First-principles data

formula, symmetry, system, functional, remark, calculated minimum direct band gap [eV], experimental value
trigonal ordered Cd₀.₅Zn₀.₅Se₀.₅Te₀.₅, P3m1, (0001) in-plane biaxial strain of +0.5%, DFT (r2SCAN), -, 0.391, -
BiSbO3, R-3, -, LDA (VWN), -, 2.426, -
tetragonal La₂MgO₄, I4/mmm, (001) in-plane biaxial strain of +1.6%, LAK, -, 3.166, -
B1 OZn, -, -, GW (G0W0@PBE), -, 2.940, OZn (P63mc): band gap 3.2 eV (bulk)
PtSe₂, -, two-dimensional crystal, HSEsol, -, 2.223, -
triclinic MgS₃Sn, P1, -, hybrid DFT (HSE06), -, 1.872, -
HfTiZr2O8, I-42m, -, GW (G0W0@PBE), -, 5.454, -
SnO2, P42/nmc, on the lattice of ZrO2, DFT (r2SCAN), -, 1.673, "unstrained SnO2 (rutile, P42/mnm): band gap 3.5 eV"
monoclinic ordered Mg₀.₅Zn₀.₅SiN₂, P2₁, (001) in-plane biaxial strain of +1.5%, HSE06@PBE, -, 5.265, -
CdSe, -, sheet, rev-vdW-DF2, doubtful, 1.527, -
Ge8SSe7, Pm, "+2.4% uniaxial strain along [010], other dimensions held", HSE06@PBE, -, 1.497, -
rutile HfO₂, -, -, DFT (LDA), -, 3.749, HfO2 (phase not stated): smallest direct gap 5.9 eV
orthorhombic ordered Sn₀.₅Ge₀.₅O₂, Cmmm, -0.8% uniaxial strain parallel to [100], HSE06@PBE, -, 2.404, -
SrAl2ZrO6, P4/mmm, on the lattice of BaAl2ZrO6, DFT-PBE, -, 2.214, -
In4Se3S, Cm, -, HSE06@PBE, -, 0.999, -
cubic ClO₄Rb, F4̄3m, -, PBE0@PBE, -, 7.798, -
trigonal GaO₃Sc, P3m1, -, SCAN, -, 3.264, -
ferroelectric orthorhombic O₂Zr, -, "+1% (001) biaxial strain, out-of-plane dimension fixed", DFT (LDA), -, 3.925, "unstrained O2Zr (monoclinic, P21/c): smallest direct gap 5.3 eV (electron energy loss spectroscopy)"
monoclinic AlO₆Y₃, Cm, (001) in-plane biaxial strain of +1.2%, DFT (r2SCAN), -, 4.510, -
trigonal ordered Ge₀.₅Si₀.₅O₂, P321, -, DFT (r2SCAN), -, 4.293, -
orthorhombic ordered Hf₀.₅Zr₀.₂₅Ti₀.₂₅O₂, Pmm2, (001) in-plane biaxial strain of +2%, r²SCANh, -, 4.783, -
orthorhombic CaO₆PbZr₂, Amm2, -, BLYP, -, 3.403, -
orthorhombic O₃PbTi, Amm2, -, PBE0, -, 4.424, -
orthorhombic BiCuSe₃Sr, Cmcm, -, hybrid DFT (HSE06), -, 2.085, -
hexagonal InTe, P6₃/mmc, "uniaxially strained by +1.5% along [112̄0], zero transverse strain", PBE0, -, 1.388, "InTe (P63/mmc): band gap 1.8 eV (film, 2 layers, scanning tunnelling spectroscopy)"
orthorhombic ordered Sn₀.₅Si₀.₅O₂, Pmn2₁, -, HSE06@PBE, -, 3.968, -
trigonal HfO₆Zr₂, P3̄m1, -, GW (G0W0@PBE), -, 5.055, -
orthorhombic F₃Y, Pnma, (001) in-plane biaxial strain of +3%, DFT-PBE, -, 7.615, -
tetragonal CaCl₂H₂K₂, P4/mmm, -, HSE06@PBE, -, 4.822, -
AlP, F-43m, on the lattice of AlAs, DFT-PBE, -, 2.311, "unstrained AlP (zincblende, F-43m): smallest direct gap 3.62 eV (298 K)"
orthorhombic O₅Ta₂, Cmmm, (010) in-plane biaxial strain of -0.5%, HSE06@PBE, -, 4.667, "unstrained O5Ta2 (Amm2): band gap 4.0 eV (powder, diffuse reflectance)"
orthorhombic ordered In₀.₄Sc₀.₆N, Immm, -, DFT-PBEsol, -, 1.062, -